formula, symmetry, case, theory, result, observed
CdZnHg2Te4, P-42m, +3% uniaxial strain along [001], DFT (PBEsol), lattice constant a 6.329 Å; lattice constant c 6.593 Å; density 6.849 g/cm³; mean distance to the nearest neighbour 2.720 Å; shortest distance from Cd to its first shell of neighbours 2.812 Å; longest distance from Cd to its first shell of neighbours 2.812 Å, -
Sr2Ti2Sb2OF2, "I4/mmm, no. 139", +1.5% biaxial strain in the (001) plane, DFT (PBE), lattice constant a 4.173 Å; lattice constant c 20.94 Å; density 5.176 g/cm³; mean distance to the nearest neighbour 2.454 Å; shortest distance from F to its first shell of neighbours 2.509 Å; longest distance from F to its first shell of neighbours 2.509 Å, unstrained Sr2Ti2Sb2OF2 (I4/mmm): a = 4.109 Å
Li6MnB4O10, "P-1, no. 2", -, PBE+U, lattice constant a 3.342 Å; lattice constant b 6.731 Å; lattice constant c 9.406 Å, -
2H-LiNbS2, -, at 2 GPa, DFT (PBE), lattice constant a 3.350 Å; lattice constant c 12.77 Å; density 4.387 g/cm³; mean distance to the nearest neighbour 2.501 Å; shortest distance from Nb to its first shell of neighbours 2.494 Å; longest distance from Nb to its first shell of neighbours 2.494 Å, "LiNbS2 (P63/mmc) at ambient pressure: a = 3.331, c = 12.9 Å (diffraction)"
RuCo2Si6, P-3m1, +1% biaxial strain in the (11-20) plane, DFT (PBEsol), lattice constant a 3.793 Å; lattice constant c 9.743 Å; density 5.356 g/cm³; mean distance to the nearest neighbour 2.296 Å; shortest distance from Ru to its first shell of neighbours 2.432 Å; longest distance from Ru to its first shell of neighbours 2.536 Å, -
ReRu, "P3m1, no. 156", -1.5% biaxial strain in the (0001) plane, DFT (PBEsol), lattice constant a 2.685 Å; lattice constant c 21.86 Å; density 17.48 g/cm³; mean distance to the nearest neighbour 2.663 Å; shortest distance from Re to its first shell of neighbours 2.644 Å; longest distance from Re to its first shell of neighbours 2.756 Å, -
double perovskite strontium magnesium tungstate, "I4/m, no. 87", +1.6% uniaxial strain along [001], DFT (PBEsol), lattice constant a 5.530 Å; lattice constant c 8.098 Å; density 6.430 g/cm³; mean distance to the nearest neighbour 2.072 Å; shortest distance from O to its first shell of neighbours 1.921 Å; longest distance from O to its first shell of neighbours 2.108 Å, "unstrained Sr2MgWO6 (tetragonal perovskite, I4/m): a = 5.588 Å (298 K)"
In5AlN6, Cm, -, DFT (PBEsol), lattice constant a 12.74 Å; lattice constant b 3.455 Å; lattice constant c 8.214 Å; density 6.508 g/cm³; mean distance to the nearest neighbour 2.063 Å; β of the conventional cell 104.9 °, -